Calculated properties

When orthorhombic Nb4Mo2AlBi [Pmmm, No. 47] is calculated with DFT-HSE06, the calculated E_gap is 0.00 eV.

We ran r2SCAN+U+rVV10 on Ga2SnVO4 [P3] and found that its calculated E_gap is 0.00 eV.

We ran r2SCAN+rVV10 on Ru2Ag3As5 [Cm] and found that its calculated E_gap is 0.00 eV.

When trigonal Ni3AlO6 [P-3m1, No. 164] is calculated with DFT-r2SCAN, the calculated E_gap is 0.00 eV.

When Gd2Hf2O7 [Fd-3m] is calculated with DFT-HSE06, the calculated E_gap is 5.00 eV.

We ran G0W0 with spin-orbit coupling on rhombohedral Ba3(BO3)2 [R-3c, No. 167] and found that its calculated E_gap is 6.89 eV.

We ran DFT-r2SCAN on tetragonal VCu2Au [P4/nmm, No. 129] and found that its calculated E_gap is 0.00 eV.

We ran GW (G0W0@r2SCAN) on cubic BaV2F12 [Fd-3, No. 203] (start: r²SCAN) and found that its calculated E_gap is 7.99 eV.

When monoclinic PdHfO4 [P21/c, No. 14] is calculated with DFT-r2SCAN, the calculated E_gap is 0.25 eV.

We ran DFT-r2SCAN on Ta3N4 [C2/c] and found that its calculated E_gap is 0.00 eV.

When monoclinic IrN2O7 [Cm, No. 8] is calculated with r2SCAN+rVV10, the calculated E_gap is 0.00 eV.

When orthorhombic NbGe2 [Cmcm, No. 63] is calculated with DFT-r2SCAN, the calculated E_gap is 0.00 eV. When NbGe2 (phase not stated) is measured, the band gap is 0 eV (metallic, no gap).

We ran DFT-r2SCAN on rhombohedral Al2CN [R-3m, No. 166] and found that its calculated E_gap is 0.93 eV.

We ran DFT-HSE06 on tetragonal Li2YbGeTe4 [I-42m, No. 121] and found that its calculated E_gap is 0.44 eV.

When monoclinic Ag2IrWO6 [P2/m, No. 10] is calculated with DFT-r2SCAN, the calculated E_gap is 0.00 eV.

We ran DFT-r2SCAN on orthorhombic GaMo3N5 [Pna21, No. 33] and found that its calculated E_gap is 0.00 eV.

We ran DFT-r2SCAN on monoclinic Co2CuGe3 [C2/m, No. 12] and found that its calculated E_gap is 0.00 eV.

We ran r2SCAN+rVV10 on rhombohedral B6As [R-3m, No. 166] and found that its calculated E_gap is 2.85 eV. When it is measured, the band gap is 3.47 eV.

We ran DFT-HSE06 on CoO(OH) [Pmn21] and found that its calculated E_gap is 3.40 eV.

We ran DFT-HSE06 on trigonal LiScBeP2 [P3m1, No. 156] and found that its calculated E_gap is 0.62 eV.

We ran r2SCAN+U on orthorhombic Ni2NbO5 [Pbcn, No. 60] and found that its calculated E_gap is 1.19 eV.

When orthorhombic Bi2Te3 [Immm, No. 71] is calculated with DFT-HSE06 (remark: without spin-orbit coupling), the calculated E_gap is 0.24 eV. Experimentally, Bi2Te3 (rhombohedral, R-3m) has a band gap of 0.14 eV.

When NaBe4N3 [Cmcm] is calculated with DFT-HSE06, the calculated E_gap is 5.11 eV.

When tetragonal Cu2BeSiTe4 [I-42m, No. 121] is calculated with r2SCAN+rVV10, the calculated E_gap is 0.31 eV.

We ran DFT-HSE06 on cubic TbH3 [P213, No. 198] (remark: 4f levels left out) and found that its calculated E_gap is 0.53 eV.

When Cu3ZnBeO5 [P42mc] is calculated with DFT-HSE06, the calculated E_gap is 2.79 eV.

When triclinic Hf4PtSi5 [P-1, No. 2] is calculated with DFT-r2SCAN, the calculated E_gap is 0.00 eV.

When monoclinic AlHfBO5 [C2/m, No. 12] is calculated with DFT-r2SCAN, the calculated E_gap is 5.52 eV.

We ran DFT-r2SCAN on monoclinic Cu2HfO4 [P21, No. 4] and found that its calculated E_gap is 0.46 eV.

We ran DFT-r2SCAN on orthorhombic Fe2TiO5 [Cmcm, No. 63] and found that its calculated E_gap is 1.67 eV. Experiment gives Fe2TiO5 (Cmcm) a band gap of 2.18 eV.

When rhombohedral Ca6La2NiMn3Ge4O24 [R-3, No. 148] is calculated with DFT-r2SCAN, the calculated E_gap is 0.65 eV.

We ran DFT-HSE06 on columbite-type ZnV2O6 and found that its calculated E_gap is 3.49 eV. In the lab, ZnV2O6 (C2/m) shows a band gap of 2.09 eV (powder, diffuse reflectance).